Computed values

C4 Cr1 Ti2 Zr1 (space group C2/m, No. 12), biaxially strained by +1% in the (001) plane by PBEsol => net spin moment 0.16 μ_B/atom
Bi1 Fe1 O3 (space group Pm-3m, No. 221) by PBE => net spin moment 0.58 μ_B/atom; vs experiment: Bi1 Fe1 O3 (perovskite): saturation moment per atom = 0.01 μB (in a saturating field, 5 K, weak ferromagnetism of canted antiferromagnet, epitaxial film, SQUID magnetometry)
C2 Fe1 Li1 O6 (space group R32, No. 155), [0001] axis strained uniaxially by +0.75% by PBE+U => net spin moment 0.50 μ_B/atom
Co4Ga13P4 (space group F-43m) by PBE => net spin moment 0.00 μ_B/atom
Bi2 Ca1 Mn1 (space group P4/nmm, No. 129), +4.5% shear, axes [110] and [001] by PBEsol (remark: not the ground state) => net spin moment 0.94 μ_B/atom
B2 Co1 Mn1 (space group Pmn21, No. 31), [100] axis strained uniaxially by -0.8% by PBE => net spin moment 0.49 μ_B/atom; vs experiment: unstrained Co0.5Mn0.5B (alloy, Pnma): saturation moment per atom = 0.4245 μB (VSM)
Mg3 Mn1 O4 (space group C2/m, No. 12), [001] axis strained uniaxially by +1.5% by r²SCAN => net spin moment 0.00 μ_B/atom
Bi1 Cu1 O4 Sm1 (space group I4mm, No. 107) by PBEsol => net spin moment 0.69 μ_B/atom
Se2 V1 (space group P-3m1, No. 164) by PBE+D3(BJ) (remark: not the ground state; doubtful) => net spin moment 0.17 μ_B/atom
Cr3MnSe4 (space group P2/m), +3.6% uniaxial strain along [100] by PBE => net spin moment 0.10 μ_B/atom
HfZrVN3 (space group I4mm) by r²SCAN (remark: doubtful) => net spin moment 0.36 μ_B/atom
Fe4CoPd5 (space group P4/mmm) by r²SCAN => net spin moment 1.61 μ_B/atom
Co2SiWO7 (space group Cm) by B3LYP => net spin moment 0.55 μ_B/atom
Fe1 Li2 S3 (space group C2/m, No. 12) by HSE06 => net spin moment 0.33 μ_B/atom
Mn3CoCu2Al6 (space group P2/m), at 4.5 GPa by PBE => net spin moment 0.52 μ_B/atom
Nb2 O8 V1 W1 (space group Pm, No. 6) by HSE06 => net spin moment 0.22 μ_B/atom
Cr3 K1 O8 (space group C2/m, No. 12) by PBEsol => net spin moment 0.25 μ_B/atom
Mo1 S3 Te1 V1 (space group P3m1, No. 156), biaxially strained by +2.4% in the (0001) plane by LDA => net spin moment 0.06 μ_B/atom
Co4 Ge1 Mn2 Sb1 (space group R-3m, No. 166) by r²SCAN => net spin moment 1.37 μ_B/atom
O6 Pb1 Ru2 Sr1 (space group I-42m, No. 121) by RPBE => net spin moment 0.34 μ_B/atom
Ba2ZnOsO6 (space group Fm-3m) by PBE => net spin moment 0.20 μ_B/atom
Ag1 F6 Fe1 Ni1 (space group P42nm, No. 102) by PBE+U => net spin moment 0.33 μ_B/atom
Co1 Cr1 Fe1 Zn1 (space group F-43m, No. 216) by r²SCAN => net spin moment 1.84 μ_B/atom
IrCo3 (space group P-6m2) by PBE => net spin moment 1.26 μ_B/atom
NiPt (space group R-3m) by PBEsol => net spin moment 0.51 μ_B/atom; vs experiment: NiPt (disordered, Fm-3m): saturation moment per atom = 0.25 μB (disordered, vibrating sample magnetometer)
As1 Ca1 Cr2 P1 (space group P3m1, No. 156), 4 GPa by LDA => net spin moment 0.18 μ_B/atom
spinel FeCr2S4 (space group Fd-3m, No. 227) by rev-vdW-DF2 => net spin moment 0.29 μ_B/atom; vs experiment: saturation moment per atom = 0.227 μB (spinel)
Mo1 N2 Nb1 (space group P4/mmm, No. 123), at the lattice parameters of HfNbN2 by PBEsol => net spin moment 0.00 μ_B/atom
F4 Fe1 Rb1 (space group Pmmn, No. 59) by PBE+U => net spin moment 0.00 μ_B/atom
MnTe, sheet, on the lattice of CuTe by HSE03 => net spin moment 1.98 μ_B/atom
YCrGe3 (space group P63/mmc), spins ferromagnetic by r²SCAN => net spin moment 0.35 μ_B/atom
C1 Mn1 Na3 O7 P1 (space group P21/m, No. 11), [010] axis strained uniaxially by -1.6% by PBEsol => net spin moment 0.38 μ_B/atom